DFT results

At the PET-OMAD-S (machine-learned potential) level, germanium diphosphide (space group Pa-3) shows a mean atomic volume of 17.4 Å3/atom.
At the HSE06+D3(BJ) level, AuGaSSe (space group P6<sub>3</sub>mc) shows a mean atomic volume of 21.2 Å3/atom.
At the rev-vdW-DF2 level, Ag<sub>2</sub>ScF<sub>5</sub> (space group Immm) shows a mean atomic volume of 14.6 Å3/atom.
At the DFT-PBEsol level, CaCu2SiS4 (space group I-42m) (-0.8% uniaxial strain along [100]) shows a mean atomic volume of 19.1 Å3/atom.
At the DFT-PBEsol level, MnPd (space group Cmmm) (remark: not the ground state) shows a mean atomic volume of 14.3 Å3/atom. Experimentally, MnPd (P4/mmm) has a volume of 14.84 Å³/atom (diffraction).
At the DFT-PBEsol level, CsAlSeS (space group Ama2) shows a mean atomic volume of 35.0 Å3/atom.
According to DFT-r2SCAN, PbSnS<sub>2</sub> (space group R3m) has a mean atomic volume of 27.0 Å3/atom.
According to DFT-PBEsol, In<sub>3</sub>GaAs<sub>4</sub> (space group P-4m2) ((110)-plane biaxial strain: +0.75%) has a mean atomic volume of 26.9 Å3/atom.
According to PET-OMAD-S+D3(BJ) (machine-learned potential), MgBi<sub>4</sub>O<sub>8</sub> (space group P-1) ((001)-plane biaxial strain: -2%) has a mean atomic volume of 14.3 Å3/atom.
At the DFT-r2SCAN level, Zr<sub>2</sub>Ti<sub>3</sub>Al (space group R-3m) shows a mean atomic volume of 19.1 Å3/atom.
At the DFT-r2SCAN level, InAu<sub>2</sub>Sb (space group R-3m) (ε_[1-100] = +0.8%, uniaxial) shows a mean atomic volume of 22.9 Å3/atom.
At the DFT-PBEsol level, CaSnTeO<sub>6</sub> (space group P312) shows a mean atomic volume of 13.4 Å3/atom.
According to HISS, Rh3AuZn2 (space group P4/mmm) has a mean atomic volume of 14.1 Å3/atom.
At the DFT-PBEsol level, NaAcTe<sub>2</sub> (space group P6<sub>3</sub>/mmc) shows a mean atomic volume of 36.7 Å3/atom.
At the DFT-r2SCAN level, LaYBi2 (space group C2/m) shows a mean atomic volume of 34.2 Å3/atom.
At the HSEsol level, Al<sub>2</sub>In<sub>2</sub>PAsSb<sub>2</sub> (space group Fmm2) (ε_[100] = +1%, uniaxial) shows a mean atomic volume of 27.4 Å3/atom.